crystal & symmetry & case & measured & theory & remark & result \\
\hline
chalcopyrite MgSiP$_{2}$ & - & - & band gap 2.34 eV (chalcopyrite, UV-vis-NIR transmittance) & M06-SX & - & calculated band gap 2.0 eV \\
cubic Ca1 Cd1 Na1 P1 & F-43m & - & - & DFT (PBEsol) & - & cell volume per atom 22 A^3/atom \\
RbCaSbI6 & P312 & -0.75% biaxial strain in the (0001) plane & - & DFT (r2SCAN) & - & ΔE vs. the undeformed cell 0.322 meV atom⁻¹; mean in-plane stress (negative in compression) -0.140 GPa \\
tetragonal N5 Nb4 & I4/m & biaxially strained by -1.6% in the (001) plane & - & LAK & - & DOS near E$_{F}$ (about ±0.2 eV) 0.180 states/eV per atom \\
InAl3SbAs3 & P3m1 & - & - & hybrid DFT (HSE06) & - & cell volume per atom 26 A^3/atom \\
rhombohedral Ga1 N1 Ti6 & R-3 & - & - & LAK & - & DOS near E$_{F}$ (about ±0.2 eV) 0.772 states/eV per atom \\
cubic Ga1 Hf1 Ir1 Mg1 & F-43m & - & - & revTPSS & - & calculated band gap 0.0 eV \\
BaMg2Cu2 & I4/mmm & +1.5% uniaxial strain along [001], other dimensions held & - & DFT (PBEsol) & without LO-TO splitting & highest-frequency Γ mode without LO–TO splitting 247 1/cm \\
cubic Bi1 K1 Na2 & Fm-3m & - & - & PBEsol+D3(BJ) & - & formation enthalpy -0.5 eV per atom \\
orthorhombic Br1 H4 I1 Li2 O2 & Pmm2 & +1% [001] uniaxial strain, lateral dimensions fixed & - & DD-RSH-CAM & - & calculated band gap 6.4 eV \\
tetragonal ordered Cd$_{0.5}$Zn$_{0.5}$O & I-42d & - & - & DFT (r2SCAN) & - & frequency of the lowest Γ-point optical mode (negative values denote imaginary frequencies) 90.09 1/cm \\
Nb2B & R3m & - & - & DFT (PBEsol) & - & DOS near E$_{F}$ (about ±0.2 eV) 0.771 states/eV per atom; isotropically averaged Drude plasma energy 3.946 eV; bare in-plane plasma frequency ω$_{p}$,ab 4.667 eV; product of resistivity and electron mean free path, averaged over directions 11.68 10⁻¹⁶ Ω m²; ρλ figure of merit for basal-plane transport 8.661 10⁻¹⁶ Ω m² \\
trigonal Mo1 S1 Se3 Ti1 & P3m1 & biaxially strained by +0.8% in the (0001) plane & - & rVV10 & - & calculated band gap 0.0 eV \\
orthorhombic Ge6 Ti2 V1 & C222 & - & - & hybrid DFT (HSE06) & - & calculated band gap 0.0 eV \\
rhombohedral Li1 O6 Sc1 Sn2 & R3 & - & - & MGGAC & doubtful & m$_{h}$* (harmonic average over directions) 3.611 m₀ \\
tetragonal Cl3 In1 Li2 & P-4m2 & 4 GPa & - & DFT (PBEsol) & - & frequency of the lowest Γ-point optical mode (negative values denote imaginary frequencies) 40.61 1/cm; mean electronic dielectric constant ε$_{∞}$ 4.082; directionally averaged long-wavelength refractive index 2.020; extraordinary minus ordinary refractive index -0.190 \\
hexagonal Ta1 Zr5 & P-62m & - & - & OFR2 & - & cell volume per atom 22 A^3/atom \\
tetragonal Lu1 Ru2 Si2 Y1 & P4mm & - & - & r2SCAN+SOC & - & formation enthalpy -0.9 eV per atom \\
tetragonal Ag4 Ca1 Mg2 Sr5 & I4/mmm & - & - & DFT (PBEsol) & - & second-order elastic constant C$_{33}$ 34.41 GPa; second-order elastic constant C$_{44}$ 17.82 GPa; Poisson's ratio (Voigt–Reuss–Hill average) 0.295; longitudinal sound speed in the polycrystalline material 3.224 km s⁻¹; transverse elastic wave velocity in the polycrystal 1.738 km s⁻¹; Debye temperature from elastic wave velocities 186.4 K \\
tetragonal LaVO$_{4}$ & I4$_{1}$/amd & - & LaVO4 (P21/c): volume 13.91 Å³/atom (diffraction) & vdW-DF-cx & - & cell volume per atom 15 A^3/atom \\
monoclinic Au2 O1 P2 Se3 & Cm & - & - & rVV10 & - & frequency of the lowest Γ-point optical mode (negative values denote imaginary frequencies) 46.61 1/cm \\
monoclinic Hg1 Pb5 Te6 & C2/m & - & - & SCAN & - & cell volume per atom 33 A^3/atom \\
hexagonal As1 Pt1 Y1 & P-6m2 & - & - & vdW-DF2 & - & cell volume per atom 22 A^3/atom \\
hexagonal Bi1 Cu1 O2 & P6$_{3}$/mmc & - & - & hybrid DFT (HSE06) & - & calculated band gap 1.5 eV \\
trigonal Hg1 Mg1 Te4 Zn2 & P3m1 & biaxially strained by -1% in the (0001) plane & - & hybrid DFT (HSE06) & - & cell volume per atom 31 A^3/atom \\
tetragonal In1 Mg3 Pd2 & P4/mmm & - & - & DFT (r2SCAN) & - & electron-phonon resistivity at 300 K 7 μΩ-cm \\
In4Al2AsSb5 & P3m1 & +1% biaxial strain in the (0001) plane & - & DFT (PBEsol) & - & ΔE vs. the undeformed cell 1.930 meV atom⁻¹; mean in-plane stress (negative in compression) 0.963 GPa \\
KICl2 & C2/c & - & KICl2 (P21/c): volume 33.47 Å³/atom (diffraction) & DFT (PBEsol) & - & cell volume per atom 37 A^3/atom \\
monoclinic Cl2 I2 Li3 Na1 & C2 & - & - & PET-MAD-S 1.6 (machine-learned potential) & - & formation enthalpy -1.8 eV per atom \\
CsRbMg2P2 & P4mm & - & - & DFT (PBEsol) & - & bulk modulus B$_{0}$ 24 GPa \\
Mg2ZnSSe2 & P3m1 & on the lattice of Cd2ZnSSe2 & - & PET-MAD-S 1.6 (machine-learned potential) & - & frequency of the lowest Γ-point optical mode (negative values denote imaginary frequencies) 33.52 1/cm \\
hexagonal N2 Te1 Zr2 & P6$_{3}$/mmc & biaxially strained by -1% in the (0001) plane & - & MS-PBEl & - & DOS near E$_{F}$ (about ±0.2 eV) 0.108 states/eV per atom; ΔE vs. the undeformed cell 2.954 meV atom⁻¹; mean in-plane stress (negative in compression) -2.933 GPa \\